Computed values

1. MgSn2O3 in Pmn2_1: LAK reciprocal of the direction-averaged inverse hole effective mass 0.553 m_0, median energy of optical transitions 4.347 eV
2. NiMnSe2O8 in P-3m1: mTASK (remark: not the ground state; doubtful) reciprocal of the direction-averaged inverse hole effective mass 2.140 m_0
3. alpha-nitrogen (N), uniaxially strained by -3.6% along [110]: HSE06+D3(BJ) (remark: doubtful) reciprocal of the direction-averaged inverse hole effective mass 7.485 m_0
4. CsO2Cl in Cmcm, (100) biaxial strain, ε∥ = +3%, ε⊥ = 0: DFT (PBEsol) reciprocal of the direction-averaged inverse hole effective mass 2.172 m_0, strain energy per atom 3.009 meV/atom, average of the two in-plane principal stresses (tension taken as positive) 0.827 GPa
5. C6H22Br4N2Sn in P-1, 4 GPa: vdW-DF-cx reciprocal of the direction-averaged inverse hole effective mass 2.093 m_0
6. AgRuF6 in P-31c, 20 GPa: HSE06 hybrid DFT (remark: doubtful) reciprocal of the direction-averaged inverse hole effective mass 1.575 m_0
7. WSe2 in P-6m2, 1 GPa: GFN1-xTB (tight binding) reciprocal of the direction-averaged inverse hole effective mass 0.817 m_0; vs expt.: WSe2 (1H monolayer, P63/mmc): hole mass = 0.4 m_e (monolayer, doped, scanning SET compressibility)
8. Ba3Sc4O9 in R3, on the lattice of Sr3Sc4O9: r2SCAN meta-GGA reciprocal of the direction-averaged inverse hole effective mass 1.312 m_0
9. Tl2NaSbO4 in I-4: r2SCAN meta-GGA (remark: doubtful: it relaxed to a cell whose proportions differ from the given one's by over 8%) reciprocal of the direction-averaged inverse hole effective mass 2.322 m_0
10. C4H12F2CuN20 in P4nc: HSE06+D3(BJ) (remark: doubtful) reciprocal of the direction-averaged inverse hole effective mass 4.330 m_0
11. Mo3WO12 in Cm, +1% biaxial strain in the (001) plane: DFT-LDA (remark: doubtful) reciprocal of the direction-averaged inverse hole effective mass 1.717 m_0
12. tetragonal SiS2 in I-42d, at 1.5 GPa: rSCAN reciprocal of the direction-averaged inverse hole effective mass 1.035 m_0
13. Pb3Zn3S2Se4 in Cm: DFT (PBEsol) reciprocal of the direction-averaged inverse hole effective mass 0.633 m_0
14. In2AlP2As in Cm: r2SCAN meta-GGA reciprocal of the direction-averaged inverse hole effective mass 0.221 m_0, Hill shear modulus 37.34 GPa, Young's modulus E in the Hill approximation 95.33 GPa, isotropic Poisson ratio (VRH) 0.277, empirical-model Hv 5.638 GPa
15. β-Si3N4 in P6_3/m, uniaxial strain ∥ [0001]: -2.4%, transverse dimensions constant: DFT (PBEsol) reciprocal of the direction-averaged inverse hole effective mass 1.101 m_0, strain energy per atom 10.96 meV/atom, applied uniaxial stress (σ > 0 for tension) -13.86 GPa
16. CsAsS3 in Immm: mBJ reciprocal of the direction-averaged inverse hole effective mass 1.965 m_0
17. Cs5AuO2S in P4/mmm: r2SCAN meta-GGA (remark: doubtful) reciprocal of the direction-averaged inverse hole effective mass 1.850 m_0
18. TaScSr2O6 in P4/mmm: mBJ (remark: doubtful) reciprocal of the direction-averaged inverse hole effective mass 1.691 m_0
19. Ca6W2N6O in R-3, at 9 GPa: AM05 reciprocal of the direction-averaged inverse hole effective mass 0.782 m_0
20. Rb6H4ClF in C2/m, constrained to the K6H4ClF lattice: HSE06 hybrid DFT (remark: doubtful) reciprocal of the direction-averaged inverse hole effective mass 1.665 m_0
21. TaCs3Se4 in I-42m: MS-PBEl reciprocal of the direction-averaged inverse hole effective mass 2.917 m_0
22. brookite (TiO2), +1.8% shear, axes [001] and [100]: DFT (PBEsol) reciprocal of the direction-averaged inverse hole effective mass 1.462 m_0, strain energy per atom 1.119 meV/atom, τ 1.877 GPa; vs expt.: unstrained TiO2 (anatase, I41/amd): hole mass = 0.8 m_e
23. Cd3PbSeTe3 in R3m: r2SCAN meta-GGA reciprocal of the direction-averaged inverse hole effective mass 1.620 m_0
24. CsPH in P1: DFT (PBEsol) (remark: doubtful) reciprocal of the direction-averaged inverse hole effective mass 2.628 m_0
25. ScSbSe3, sheet: DFT-LDA reciprocal of the direction-averaged inverse hole effective mass 0.385 m_0
26. Li6PO5I in F-43m, (001) biaxial strain, ε∥ = +3%, ε⊥ = 0: DFT-LDA (remark: doubtful) reciprocal of the direction-averaged inverse hole effective mass 3.164 m_0
27. cubic TaBiBa2O6 in Fm-3m, 10 GPa: DFT (PBEsol) reciprocal of the direction-averaged inverse hole effective mass 0.340 m_0
28. CuPN2 in I-42d: GLLB-SC reciprocal of the direction-averaged inverse hole effective mass 1.643 m_0
29. WPbO4 in I4_1/amd: DFT (PBEsol) reciprocal of the direction-averaged inverse hole effective mass 0.700 m_0, Hill shear modulus 17.51 GPa, Young's modulus E in the Hill approximation 48.49 GPa, elastic stiffness constant C11 113.7 GPa, elastic stiffness constant C12 32.91 GPa
30. C8H10P2 in P2_1/c: HSE06+D3(BJ) (remark: doubtful) reciprocal of the direction-averaged inverse hole effective mass 3.409 m_0
31. BaSr2CaSb2O in I4mm: DFT (PBEsol) reciprocal of the direction-averaged inverse hole effective mass 0.235 m_0
32. C3IN in P21/m, on the lattice of C3BrN: r²SCAN+D3(BJ) (remark: doubtful) reciprocal of the direction-averaged inverse hole effective mass 1.185 m_0